With MACE-MPA-0 (machine-learned potential), we obtain for InY<sub>2</sub>N<sub>3</sub> (P-3m1, #164) a C<sub>44</sub> of 76.04 GPa, a ν<sub>VRH</sub> of 0.263, a polycrystalline longitudinal sound velocity of 6.434 km/s, a transverse acoustic velocity v<sub>T</sub> in polycrystalline form of 3.650 km/s and a Debye characteristic temperature from elastic data of 498.6 K.
Calculations on NiAs-type MoN (P63/mmc) (-4.5% uniaxial strain along [1-100], other dimensions held) with PET-OMAD-S (machine-learned potential) yield an E<sub>strained</sub> − E<sub>unstrained</sub> of 37.91 meV/atom and a uniaxial stress (tension positive) of -29.64 GPa.
With DFT-r2SCAN, we obtain for Sn<sub>3</sub>CuAu<sub>2</sub> (P6<sub>3</sub>/mmc, #194) (-2.25% (0001) biaxial strain) a density of states within about 0.4 eV of the Fermi energy of 0.326 states/eV per atom, an E<sub>strained</sub> − E<sub>unstrained</sub> of 11.78 meV/atom and a half-trace of the in-plane stress tensor (compression negative) of -3.755 GPa.
With PET-MAD-S 1.6 (machine-learned potential), we obtain for SnTiSe<sub>4</sub> (Imma, #74) (-1.5% (001) biaxial strain) an E<sub>strained</sub> − E<sub>unstrained</sub> of 2.476 meV/atom and a half-trace of the in-plane stress tensor (compression negative) of -1.084 GPa.
Calculations on MnNi2O4 (Fd-3m) with SevenNet-l3i5 (machine-learned potential) (remark: not the ground state) yield a V/N of 10.4 Å3/atom.
Calculations on AlInCd<sub>3</sub>O<sub>6</sub> (R3m, #160) with DFT-PBEsol (remark: doubtful: the gap is so narrow that the bands may be crossed or inverted) yield a calculated smallest direct gap of 0.018 eV.
With PET-OMat-S (machine-learned potential), we obtain for InCuSTe (I2<sub>1</sub>2<sub>1</sub>2<sub>1</sub>, #24) (sheared by +1.2% between the [100] and [010] axes) an E<sub>strained</sub> − E<sub>unstrained</sub> of 0.366 meV/atom and a shear stress component of 0.371 GPa.
With PET-OMAD-S (machine-learned potential), we obtain for Ga<sub>3</sub>As<sub>2</sub>Sb (I-4m2, #119) an incompressibility of 57 GPa.
With DFT-PBEsol, we obtain for ordered In<sub>0.75</sub>Al<sub>0.25</sub>N (R3m, #160) (-2% (10-10) biaxial strain) (remark: doubtful: the gap is so narrow that the bands may be crossed or inverted) a calculated smallest direct gap of 0.091 eV.
Calculations on HfSi (Fm-3m) with DFT-r2SCAN (remark: doubtful: it includes the strain energy of another functional's geometry) yield a formation enthalpy of -0.60 eV atom⁻¹. When HfSi (Pnma) is measured, the formation enthalpy is -142.26 kJ/mol.
With SevenNet-l3i5 (machine-learned potential), we obtain for ordered In<sub>0.5</sub>Ga<sub>0.25</sub>Al<sub>0.25</sub>Sb (P-4m2, #115) a wavenumber of the lowest-lying optical phonon at the Brillouin zone centre (negative if imaginary) of 34.35 1/cm.
Calculations on Co<sub>3</sub>Ru (C2/m, #12) with DFT-r2SCAN yield a net spin moment of 1.65 μB per atom.
Calculations on AlB<sub>5</sub>N<sub>6</sub> (R32, #155) (-2% (0001) biaxial strain) with DFT (LDA) (remark: doubtful) yield an effective mass of electrons of 1.02 mₑ.
With rSCAN, we obtain for GaPO<sub>4</sub> (I-4, #82) (remark: doubtful) a hole conductivity effective mass (directional harmonic mean) of 4.615 mₑ.
With DFT-r2SCAN, we obtain for MgAg2Sc (Fm-3m) a density of states within about 0.2 eV of the Fermi energy of 0.634 states/eV per atom, an average Fermi velocity of 5.564 10⁵ m/s, a VRH shear modulus G of 31.11 GPa, a polycrystalline Young's modulus (Hill) of 82.67 GPa, a C<sub>11</sub> of 103.2 GPa and a C<sub>12</sub> of 69.11 GPa.
With HSE06@PBE, we obtain for Hf3ZrO8 (I-42m) a calculated smallest direct gap of 6.357 eV.
Calculations on alpha-Bi<sub>2</sub>SeO<sub>5</sub> (+0.8% (001) biaxial strain) with PBE+D3(BJ) yield a length of lattice vector a of 11.48 Å, a b of 16.55 Å, a c-axis lattice parameter of 5.501 Å, a volumetric mass density of 7.334 g/cm3, an average nearest-neighbour interatomic distance of 1.954 Å and a minimum first-shell coordination distance d<sub>min</sub> of Se of 1.711 Å. In the lab, Bi2SeO5 (Aem2) shows a = 11.425, b = 16.244, c = 5.487 Å (293 K, diffraction, on the paper's own axes).
With DFT-PBEsol, we obtain for Hg<sub>3</sub>S<sub>2</sub>Se (I-4m2, #119) (keeping the Cd<sub>3</sub>S<sub>2</sub>Se lattice) an incompressibility of 65 GPa.
With MACE-MPA-0 (machine-learned potential), we obtain for MoTiN<sub>2</sub> (P-3m1, #164) (at p = 15 GPa) a V/N of 9.6 Å3/atom.
Calculations on ReNbGe<sub>2</sub>Si<sub>2</sub> (Cm, #8) (+1% (001) biaxial strain) with DFT-PBEsol yield a density of states within about 0.2 eV of the Fermi energy of 0.260 states/eV per atom, an E<sub>strained</sub> − E<sub>unstrained</sub> of 3.484 meV/atom and a half-trace of the in-plane stress tensor (compression negative) of 3.998 GPa.
Calculations on LaPtSb (F-43m) with WC yield a hole conductivity effective mass (directional harmonic mean) of 0.094 mₑ.
With DFT-HSE06, we obtain for a sheet of HfSnMoS6 (remark: doubtful: the step to a band edge, which was taken from another method's bands, may not hold here) a calculated energy band gap of 0.47 eV.
Calculations on CaMnPb (Imm2) with DFT-PBE yield a largest single-site spin moment (m<sub>max</sub>) of 3.810 μ_B.
With DFT-r2SCAN, we obtain for bromargyrite (AgBr) a m.p. of 434.9 K. Measurements on it find a melting point of 430 °C (bromargyrite).